DFT results

As1 Bi1 Se2 Te1, ultrathin sheet, biaxial strain ε_∥ = +1% by HSE03 → computed band gap 1.15 eV
ordered Mg0.375Cd0.625Te [Amm2, No. 38], Amm2 ordered phase, 54% dissimilar pairs by PET-MAD-S 1.6+D3(BJ) (machine-learned potential) (remark: without LO-TO splitting) → top optical phonon 281 cm-1
rock-salt VH [Fm-3m] by r2SCAN meta-GGA → density 5.701 g/cm³, mean distance to the nearest neighbour 1.963 Å, lattice constant a 3.926 Å, mean distance from the H site to its 6 nearest neighbours 1.963 Å; vs observed: VH (phase not stated): density 5.4 g/cm³
As4 Mo3 Ta1 [P-6m2, No. 187] by PW91 → density of states within about 0.2 eV of the Fermi level 0.407 states/eV per atom
Co2 Ni3 Si10 [R-3m, No. 166], (0001)-plane biaxial strain: -1.6% by SevenNet-l3i5 (machine-learned potential) → energy relative to the unstrained cell 3.679 meV/atom, mean in-plane stress, positive in tension -2.721 GPa
KI [Pm-3m], +0.8% biaxial strain in the (110) plane by GGA-PBEsol → energy relative to the unstrained cell 0.348 meV/atom, mean in-plane stress, positive in tension 0.193 GPa
Ba2 Bi1 Nb1 O6 [P4/mmm, No. 123], pressurized to 2.5 GPa by MACE-MPA-0 (machine-learned potential) → volume 16.0 Å³/atom
Mo6 Ta1 Ti1 [P4/mmm, No. 123], pressurized to 6 GPa by EAM (force field) → volume 15.7 Å³/atom
Ni2 Pd1 Sn1 [Fm-3m, No. 225], lattice parameters set to Ni2CuSn values by r2SCAN meta-GGA → density of states within about 0.2 eV of the Fermi level 0.512 states/eV per atom, mean Fermi velocity 6.499 10⁵ m/s, largest spin moment on one atom 0.000 μB
ordered Sc0.5In0.5N [R-3m, No. 166] by r2SCAN meta-GGA → volume 12.1 Å³/atom
Ca2HfZrO6 [Fm-3m], at 3 GPa by HSE06@PBE → computed band gap 5.42 eV
Ta3NiSi4 [Pm] by GGA-PBEsol → density 10.29 g/cm³, mean distance to the nearest neighbour 2.402 Å, lattice constant a 4.895 Å, lattice constant b 3.743 Å, lattice constant c 6.384 Å, β of the conventional cell 100.1 °
Mg3 S2 Se1 [P3m1, No. 156] by DFT-LDA → lowest optical phonon at the zone centre (negative if imaginary) 53.48 cm⁻¹
antifluorite Mg2Ge by GW (G0W0@PBE) → computed smallest direct gap 1.790 eV; vs observed: smallest direct gap 1.6 eV (fluorite, Γ15 to Γ1 transition, from optical spectra)
Al3BP4 [P-43m] by GGA-PBE → lowest optical phonon at the zone centre (negative if imaginary) 156.5 cm⁻¹, mean electronic relative permittivity 9.279
N1 Y1 [Fm-3m, No. 225], lattice parameters set to InN values by GGA-PBE → bulk modulus 265 GPa
Te1 Tl1 [I4/mcm, No. 140] by GGA-PBE → volume 35.1 Å³/atom; vs observed: Te1 Tl1 (P42/nmc): volume 31.97 Å³/atom (diffraction)
Ga1 In3 S1 Se3 [P3m1, No. 156] by PBE+D3(BJ) → computed smallest direct gap 0.410 eV
Co1 Fe1 Ni5 Pt1 [P4/mmm, No. 123], ε_[110] = +2.4%, uniaxial by GGA-PBE → lattice constant a 3.646 Å, lattice constant c 7.094 Å, density 10.62 g/cm³, mean distance to the nearest neighbour 2.510 Å, shortest distance from Ni to its first shell of neighbours 2.498 Å, longest distance from Ni to its first shell of neighbours 2.608 Å
Sc3InO6 [R3], -2.4% uniaxial strain along [0001] by GGA-PBE → energy relative to the unstrained cell 4.215 meV/atom, uniaxial stress, positive in tension -4.309 GPa
Co2 Fe1 Ni1 [P2/m, No. 10] by WC → net moment 1.59 μB/atom
Ge2 Ni1 Pt1 [Pmc2_1, No. 26], (001)-plane biaxial strain: -2.4% by GGA-PBE → longest distance from Ge to its first shell of neighbours 2.949 Å, strain normal to the (001) plane 2.943 %
tetragonal PbTiO3 [P4mm] by GGA-PBE (remark: doubtful: it relaxed to a cell whose proportions differ from the given one's by over 8%) → energy of formation -2.29 eV/atom; vs observed: formation enthalpy -1145.2 kJ/mol (tetragonal, 298 K)
SiSe2 [C2], +1% biaxial strain in the (001) plane by GGA-PBEsol → hole mass (harmonic mean over directions) 1.167 m_e, energy relative to the unstrained cell 0.993 meV/atom, mean in-plane stress, positive in tension 0.585 GPa